Computed values

Formula; Space group; lab value; Functional; Volume [Å³/atom]
KAg2InSb2; P21/m, no. 11; -; PBE; 29.9
ScIO5; P-1; -; r2SCAN; 11.9
BaB2O3F2; C2; -; HSE06; 11.2
B4CS4; I-4, no. 82; -; r2SCAN; 11.3
DyAl3Ge3; R3; -; r2SCAN; 22.8
CoPtO3; R-3, no. 148; -; r²SCAN+U; 10.8
HfTa3Ge; P4/nmm, no. 129; -; PBE; 18.6
Sc2Ti2PtB5; Cmcm, no. 63; -; r2SCAN; 11.3
NaHf2N3; I4/mmm, no. 139; -; r2SCAN; 14.9
PbCrO(BO3); Pnma, no. 62; volume 12.00 Å³/atom (diffraction); r2SCAN; 12.2
Li8Pd9Pb3; R-3m; -; r2SCAN; 15.9
TaMn2B4; Immm; -; PBE; 8.8
CsAu2As; Pnma, no. 62; -; r2SCAN; 32.9
antiperovskite Ce3InN; -; -; r2SCAN; 24.9
Rb2RhF6; P-3m1, no. 164; -; r2SCAN; 16.1
BaCoO2; Imma; BaCoO2 (P3121): volume 16.62 Å³/atom (diffraction); r2SCAN; 16.3
Si; -; volume 20.02 Å³/atom (300 K, diffraction); r²SCAN+rVV10; 20.1
CsAlVF6; F-43m, no. 216; -; r2SCAN; 14.4
Cs3NbS4; Pnma, no. 62; -; r²SCAN+rVV10; 35.3
(SOCl2)2(Cl2); P2/c, no. 13; -; r²SCAN+D3; 25.6
GeP; Fm-3m, no. 225; GeP (C2/m): volume 20.75 Å³/atom (90 K, diffraction); r²SCAN+rVV10; 16.9
CuCr2TeSe2Cl; P41; -; r2SCAN; 21.5
CoAuS2; R-3m, no. 166; -; PBE; 17.1
SrPt3Ga2; P6/mmm, no. 191; -; r2SCAN; 18.4
Cs2Li2GeO4; P-1, no. 2; volume 16.72 Å³/atom (diffraction); PBE; 17.5
Cs2Li2Al3Cl13; P1, no. 1; -; r²SCAN+rVV10; 26.3
KInSn2S6; P-31m, no. 162; -; PBE; 28.9
Zr2V3F15; P2/m, no. 10; -; r²SCAN+U; 17.1
DyPtGe; Pnma, no. 62; volume 19.21 Å³/atom (diffraction); PBE; 19.6
La2FeVO6; P-1, no. 2; -; r²SCAN+U; 12.2
Li2Sr2BN3; R-3m, no. 166; -; r²SCAN+rVV10; 14.2
SrSO3; R3m; -; r2SCAN; 15.0